At the GW (G₀W₀@HSE06) level, K3P7 in R3m (start: HSE06) shows a computed VBM–CBM gap of 3.74 eV.

According to HSE06, HfSiS3 in P21/m has a computed VBM–CBM gap of 0.00 eV.

At the r2SCAN+U level, La2NiFeO6 in Pmma shows a computed VBM–CBM gap of 0.00 eV.

At the r²SCAN level, CsKRuO4 in C2 shows a computed VBM–CBM gap of 1.20 eV.

According to HSE06 with spin-orbit coupling, half-Heusler lithium zinc arsenide has a computed VBM–CBM gap of 1.53 eV. When it is measured, the band gap is 1.51 eV.

According to DD-RSH-CAM with spin-orbit coupling, CsCaCl3 (cesium calcium chloride) in P63/mmc has a computed VBM–CBM gap of 8.92 eV.

At the r²SCAN level, Li4Ni3O6 in C2/m shows a computed VBM–CBM gap of 0.15 eV.

At the r²SCAN level, Hf2Au2In in P42/mnm shows a computed VBM–CBM gap of 0.00 eV.

At the HSE06 level, 4H-tin disulfide in P63mc shows a computed VBM–CBM gap of 1.95 eV. Measurements on SnS2 (P63mc) find a band gap of 2.22 eV (4-layer polytype, optical absorption).

According to HSEsol, MgInGaTe4 in P3m1 has a computed VBM–CBM gap of 0.59 eV.

According to HSE06, BaSr2F6 in P-3m1 has a computed VBM–CBM gap of 8.78 eV.

According to r²SCAN, gamma-calcium sulfate in P6422 has a computed VBM–CBM gap of 6.54 eV.

At the HSE06 level, U3O7(OH)4 in P1 shows a computed VBM–CBM gap of 4.19 eV.

At the DD-r2SCANH with spin-orbit coupling level, LaTaO4 in P2/c shows a computed VBM–CBM gap of 6.48 eV.

According to PBE, Sc3BBi in Pm-3m has a computed VBM–CBM gap of 0.00 eV.

According to HSE06 with spin-orbit coupling, ZnIn2SnN4 in P-42m has a computed VBM–CBM gap of 0.78 eV.

According to HSE06, KMo3S3 in P63/m has a computed VBM–CBM gap of 0.00 eV.

At the r2SCAN+rVV10 level, K2(HF)3(HF2)F·H2O in C2/m shows a computed VBM–CBM gap of 6.44 eV.

According to evGW0, Cs2NaVTe4 in C2 has a computed VBM–CBM gap of 2.15 eV.

At the r²SCAN level, YbOsB4 in Cmmm shows a computed VBM–CBM gap of 0.00 eV.

At the r²SCAN level, Hf2Os2CuAl2 in I4mm shows a computed VBM–CBM gap of 0.00 eV.

At the HSE06 level, BaGa2GeSe6 (BGGSe) in P1 shows a computed VBM–CBM gap of 2.79 eV. Experiment gives BaGa2GeSe6 (trigonal, R3) a band gap of 2.22 eV.

At the r²SCAN level, Na2BeSiO4 in Pmn21 shows a computed VBM–CBM gap of 4.51 eV.

At the HSE06 level, Nb4I13Br3 in P1 shows a computed VBM–CBM gap of 1.25 eV.